Computed values

1. Fr6Te2SeS (space group P3): r2SCAN+SOC ΔHf -1.15 eV/atom
2. Al5P2As2Sb (space group R3m): PET-MAD-S 1.6 (machine-learned potential) min. optical phonon freq. at Γ (imag. as negative) 48.41 cm⁻¹
3. WV3Si2C2 (space group P3m1, no. 156): hybrid DFT (HSE06) DOS near EF (about ±0.2 eV) 0.401 states/eV per atom
4. delafossite AlCuO2 (space group R-3m, no. 166), ε_biax = +0.5% in the (10-10) plane: DFT (PBEsol) computed Eg (direct) 2.485 eV
5. CoTe5 (space group P2/m), at 3 GPa: hybrid DFT (HSE06) DOS near EF (about ±0.2 eV) 0.476 states/eV per atom
6. Zn3Be2S3Se2 (space group R3m, no. 160): r2SCAN+D3(BJ) average electron effective mass 0.22 mₑ
7. B2AsP (space group R3m, no. 160), superlattice with a 4 + 4 repeat: DFT (PBEsol) lattice thermal conductivity at room temperature, averaged over x, y and z 296.0 W/m-K, phonon thermal conductivity perpendicular to the c-axis at room temperature 395.0 W/m-K, lattice contribution to the c-axis thermal conductivity at room temperature 97.99 W/m-K, isotopically pure lattice thermal conductivity κ_pure at room temperature, averaged over x, y and z 320.8 W/m-K
8. Be2Cd3Se5 (space group R3m): rev-vdW-DF2 V/N 24.1 Å³/atom
9. Al8Mg (space group I4/mmm, no. 139): hybrid DFT (HSE06) computed band gap 0.00 eV
10. Hg3Mg3S4Se2 (space group P3m1, no. 156), constrained to the Cd3Hg3S4Se2 lattice: DFT (PBEsol) min. optical phonon freq. at Γ (imag. as negative) 20.37 cm⁻¹
11. YGe2NbO8 (space group I-4, no. 82): DFT (PBEsol) εs 24.5
12. ZnBe3SeTe3 (space group Pm, no. 6), ε_biax = -1% in the (100) plane: GFN1-xTB (tight binding) (remark: without LO-TO splitting) top zone-centre optical mode 668 cm⁻¹
13. Y2NBi (space group P4/nmm, no. 129), ε_biax = -1% in the (110) plane: DFT (r2SCAN) (remark: without LO-TO splitting) top zone-centre optical mode 512 cm⁻¹
14. WP2 (space group Cmc2_1, no. 36): DFT (r2SCAN) (remark: without LO-TO splitting) top zone-centre optical mode 545 cm⁻¹ [experiment: highest zone-centre phonon 550 cm⁻¹ (single crystal, Raman scattering)]
15. PbCaTe2 (space group R-3m, no. 166): hybrid DFT (HSE06) computed Eg (direct) 2.043 eV
16. MoTiS3Se (space group P3m1, no. 156): optB88-vdW ΔHf -1.12 eV/atom
17. GaB2NSb2 (space group P3m1, no. 156): TASK computed band gap 0.00 eV
18. SnPb2SSe2 (space group P-3m1): MS2 (remark: doubtful: the gap is so narrow that the bands may be crossed or inverted) computed Eg (direct) 0.124 eV
19. Al2In2Sc3N7 (space group R-3m, no. 166): PET-OMat-S (machine-learned potential) (remark: without LO-TO splitting) top zone-centre optical mode 651 cm⁻¹
20. GaLiSeS (space group I2_12_12_1, no. 24), ε_biax = -0.75% in the (001) plane: CHGNet 0.3.0 (machine-learned potential) total energy per atom referenced to zero strain 0.171 meV per atom, mean in-plane stress (negative in compression) -0.166 GPa
21. Rh2FeMn3 (space group P4/mmm, no. 123): DFT (r2SCAN) V/N 13.8 Å³/atom
22. PtCu2Ag (space group Ama2, no. 40): DFT-LDA DOS near EF (about ±0.2 eV) 0.349 states/eV per atom
23. ZrSc2Zn (space group P4/mmm, no. 123): WC V/N 20.3 Å³/atom
24. SnCdZnMgSe4 (space group I-4, no. 82): DFT (PBEsol) directionally averaged hole effective mass (harmonic mean) 0.975 mₑ
25. Pd2ScZn2 (space group C2/m, no. 12): DFT-LDA V/N 15.0 Å³/atom
26. cubic LaAlO3 (space group Pm-3m): DFT-LDA V/N 10.5 Å³/atom [experiment: volume 11.11 Å³/atom (diffraction)]
27. YLaO2BrI (space group Imm2, no. 44): SevenNet-l3i5+D3(BJ) (machine-learned potential) arithmetic mean of the Voigt and Reuss shear moduli 19.37 GPa, isotropic Young's modulus in the Voigt–Reuss–Hill (VRH) scheme 47.82 GPa, largest normal-mode wavenumber at the simulation cell's Brillouin-zone center 556.2 cm⁻¹, formation energy referenced to the P4mm phases of Y2O2BrI and La2O2BrI 12.56 meV per atom, polycrystalline Poisson's ratio ν (Hill average) 0.234
28. GaPdO2 (space group R-3m, no. 166): SevenNet-0 (machine-learned potential) elastic constant C44 39.35 GPa, polycrystalline Poisson's ratio ν (Hill average) 0.338, longitudinal wave velocity of the polycrystalline aggregate 5.849 km/s, transverse sound velocity vt of the polycrystalline aggregate 2.894 km/s, elastic Debye temperature θD 426.0 K
29. Kr (space group P6_3/mmc, no. 194), 3 GPa: HSE06+D3 computed Eg (direct) 8.931 eV [experiment: Kr (solid, Fm-3m) at ambient pressure: band gap 11.7 eV (from Wannier series limit, n=2 and 3 lines, optical exciton series)]
30. Hg4Mg2Se5Te (space group P3m1, no. 156): vdW-DF ΔHf -0.64 eV/atom
31. Sn2CGe (space group P63mc): DFT (PBEsol) (remark: without LO-TO splitting) top zone-centre optical mode 530 cm⁻¹
32. Ti2NiH2 (space group I4/mmm): DFT (r2SCAN) (remark: without LO-TO splitting) top zone-centre optical mode 1316 cm⁻¹